DFT results

Compound  Space group  System  lab value  Method  Remark  Result
MnP-type nickel monosilicide  -  uniaxial [010] strain of +2.25%  unstrained NiSi (Pnma): volume = 12.09 Å³/atom (diffraction)  PBEsol  -  mean atomic volume 11.8 Å^3/atom
TiHf4Sc  Amm2  (100) plane strained biaxially by +1.2%  -  r2SCAN  -  lattice constant a 4.929 Å; cell length b 9.638 Å; cell length c 5.567 Å; density 10.13 g/cm^3; mean nearest-neighbour (NN) spacing 3.064 Å; distance from hafnium to the closest atom in its first coordination shell 3.041 Å
AlK3P2  Ibam  -  -  r2SCAN  without LO-TO splitting  highest Γ-point phonon frequency 371 cm⁻¹
ZrHfN2  R-3m  -  -  rSCAN  -  DOS within ~0.2 eV of E_F 0.306 states/eV per atom; ⟨v_F⟩ 8.405 10⁵ m/s; energy difference ΔE with respect to the P63/mmc phase 48.30 meV/atom
chalcopyrite zinc tin arsenide  -  (001) plane strained biaxially by +0.5%  unstrained ZnSnAs2 (chalcopyrite, I-42d): band gap = 0.73 eV (at Γ)  GW (G₀W₀@HSE06)  -  calculated minimum direct band gap 0.714 eV
barium aluminate  C2  -  BaAl2O4 (P63): formation enthalpy = -557.88 kcal/mol (298 K)  rev-vdW-DF2  doubtful: it includes the strain energy of another functional's geometry  formation energy from the elements -3.27 eV/atom
LiIn2AsS2  I-4m2  -  -  r2SCAN  -  electron effective mass m* 0.14 m_0
ZnBr3  C2  -  -  HSE06  -  mean atomic volume 36.8 Å^3/atom
ZnMgO2  P-6m2  external pressure of 4.5 GPa  ZnMgO2 (alloy, P63mc): band gap = 4.5 eV (film)  PBEsol  -  calculated electronic band gap 1.23 eV
LaFeF6  Fm-3m  +1.6% biaxial strain in the (110) plane, other dimensions held  -  SCAN  -  net magnetic moment μ 0.62 Bohr magnetons per atom
AlRh3Sr2  R-3m  at the lattice parameters of Ca2Rh3Al  -  r2SCAN  -  ρλ figure of merit for c-axis transport 16.57 10⁻¹⁶ Ω m²
GaAlSc2N4  C2/m  -  -  HSE06  -  calculated minimum direct band gap 2.813 eV
Ag3LiNa2C6  R32  uniaxial [11-20] strain of +1.5%  -  r2SCAN  without LO-TO splitting  highest Γ-point phonon frequency 2010 cm⁻¹
SnSi4C5  I-4  -  -  PET-OMAD-S (machine-learned potential)  -  compression modulus 196 GPa
AlRh2Nb  P4/mmm  -  -  PBEsol  without LO-TO splitting  highest Γ-point phonon frequency 341 cm⁻¹
Zr2HfSiO8  I-42m  -  -  PBEsol  -  static k value 21.5
ZrMo2O8  Pmn21  -  -  HSE06+BSE  -  exciton binding energy (lowest direct state) 1.286 eV; optical gap (lowest bright exciton) 3.614 eV; 589 nm refractive index with excitonic contributions included 2.058
Co3V2  I4/mmm  external pressure of 16 GPa  -  MS-B86bl  -  net magnetic moment μ 0.37 Bohr magnetons per atom
NbVSi  P4/nmm  -  -  HSE12  -  calculated electronic band gap 0.00 eV
Zn2MgO3  P3m1  (0001) plane strained biaxially by +3%  -  PBEsol  -  mean atomic volume 12.2 Å^3/atom
CuAu4Si  Cmmm  -  -  LDA  -  DOS within ~0.2 eV of E_F 0.309 states/eV per atom
GaScN2  R3m  -  -  TM  doubtful: the cell isn't fully relaxed  formation energy from the elements -1.01 eV/atom
ZrCo3Al2  P4/mmm  -  -  r2SCAN  without LO-TO splitting  highest Γ-point phonon frequency 391 cm⁻¹
UAg3O4  I4/mmm  -  -  PBEsol  without LO-TO splitting  highest Γ-point phonon frequency 495 cm⁻¹
B4CO4  I-4  -  -  LC-ωPBE  -  calculated electronic band gap 12.61 eV
Al2PSb  R3m  external pressure of 4 GPa  -  PBE0-1/3  -  calculated electronic band gap 1.87 eV
AgCaPO4  I-4  -  -  r²SCAN+D3(BJ)  -  mean atomic volume 16.3 Å^3/atom
A15 AuNb3  -  -  -  LDA  -  DOS within ~0.4 eV of E_F 1.133 states/eV per atom
YCsSTe  R3m  -  -  PBEsol  -  Θ_D (elastic) 219.9 K
Zn4Cd2SeS5  P1  uniaxial [001] strain of +3%, laterally clamped  -  HSE06  -  calculated minimum direct band gap 2.475 eV
Si6GeC5  P31m  -  -  PET-OMat-S (machine-learned potential)  -  mean atomic volume 11.9 Å^3/atom
AgPtSc2  P4/mmm  -  -  HSE06  doubtful  DOS within ~0.2 eV of E_F 0.516 states/eV per atom; ⟨v_F⟩ 6.876 10⁵ m/s